HSEsol run on Ga4NAsPSb (space group C2, monoclinic) finished: calculated Eg = 1.34 eV
BEEF-vdW run on ordered Ta0.5Nb1.5NiSi2 (space group Cm, monoclinic) finished: calculated Eg = 0.00 eV
evGW0@r²SCAN run on CaSn2S5 (space group Pmmn, orthorhombic), isolated sheet, thickness 1 layer finished: calculated Eg = 3.85 eV
DFT-HSE06 run on HfMn2O3 (space group P-62c) finished: calculated Eg = 0.00 eV
DFT-r2SCAN run on IrInO4 (space group P21/c), (001) surface, 5.2 Å film finished: calculated Eg = 0.23 eV
DFT-HSE06 run on FeCo5 (space group P-62m, hexagonal), (10-10) surface plane, t_film = 11.1 Å finished: calculated Eg = 0.00 eV
DFT-r2SCAN run on SiTe (space group P-3m1) finished: calculated Eg = 0.00 eV [expt.: SiTe (amorphous): optical gap = 1.24 eV (mobility edge to mobility edge transition, pump-probe reflectivity)]
DFT-HSE06 run on Ba4GaO (space group Pmn21) finished: calculated Eg = 0.00 eV
DFT-PBEsol run on RuRh4Pt4, slab model of the (100) surface, roughly 8 angstroms thick, using the ordered phase's crystallographic axes, outermost platinum atoms replaced by nickel finished: calculated Eg = 0.00 eV
MS-PBEl run on Sc3TiPd4 (space group Fmmm, orthorhombic) finished: calculated Eg = 0.00 eV
DFT (LDA) run on CaLaCo4Ge4 (space group P4/mmm, tetragonal) finished: calculated Eg = 0.00 eV
HISS run on MgAg2GeSe4 (space group I-4) finished: calculated Eg = 1.88 eV
DFT-HSE06 run on WB2 (space group R-3m, rhombohedral), (10-11) surface plane, t_film = 12.3 Å finished: calculated Eg = 0.00 eV [expt.: bulk WB2 (P63/mmc): band gap = 0 eV (metallic, no gap)]
r²SCAN+D3(BJ) run on MgZn6Ga2 (space group Immm), (010) surface, 11.1 Å film finished: calculated Eg = 0.00 eV
DFT-HSE06 run on CsAgSnCl6 (space group P312, trigonal) finished: calculated Eg = 3.20 eV
DFT-HSE06 run on ordered Mg0.4Cd0.6Se0.4Te0.6 (space group I-4m2, tetragonal), (100) surface plane, t_film = 8.9 Å finished: calculated Eg = 2.40 eV
HISS run on YNi6Ge6 (space group P6/mmm, hexagonal), (10-11) surface plane, t_film = 11.5 Å finished: calculated Eg = 0.00 eV
HSE06+D3(BJ) run on MgV2O2F8 (space group C2/m, monoclinic) finished: calculated Eg = 5.44 eV
DFT-PBEsol run on Pt2NiSi4 (space group R-3m, rhombohedral) finished: calculated Eg = 0.00 eV
DFT-PBEsol run on Hf2TaGe6 (space group C222, orthorhombic), (001) surface plane, t_film = 20.7 Å finished: calculated Eg = 0.00 eV
DFT-PBEsol run on RhCo5Ni (space group R3m, rhombohedral) finished: calculated Eg = 0.00 eV
DFT-r2SCAN run on Li2CdSiS3Te (space group Cm, monoclinic) finished: calculated Eg = 2.15 eV
LMBJ run on ordered Ba0.375Sr0.625S (space group Amm2, orthorhombic) finished: calculated Eg = 3.24 eV
DFT-r2SCAN run on NaO (space group Immm, orthorhombic) finished: calculated Eg = 2.53 eV
HISS run on Au2SnBi (space group Pmmn), (001) surface, 7.8 Å film finished: calculated Eg = 0.00 eV
vdW-DF-cx run on ZrRuFeSn (space group F-43m, cubic) finished: calculated Eg = 0.00 eV
DFT-HSE06 run on LaTiO3 (space group C2/m), (001) surface, 5.8 Å film finished: calculated Eg = 0.55 eV [expt.: bulk LaTiO3 (perovskite): band gap = 0.2 eV (Mott insulator)]
DFT-HSE06 run on Pb3Sn2STe4 (space group R3m, rhombohedral), (11-20) surface plane, t_film = 8.9 Å finished: calculated Eg = 1.39 eV
MS0 run on Nb2Se (space group C2/m, monoclinic), (100) surface plane, t_film = 20.8 Å finished: calculated Eg = 0.00 eV
DFT-HSE06 run on ordered CdSnS1.5Te0.5 (space group P4mm, tetragonal) finished: calculated Eg = 0.00 eV
DFT-HSE06 run on FeCoHfSi2 (space group I-4m2, tetragonal), (100) surface plane, t_film = 5.6 Å finished: calculated Eg = 0.00 eV
HSE12s run on K2Ag2GeS4 (space group Fddd), (001) surface, 15.5 Å film finished: calculated Eg = 3.17 eV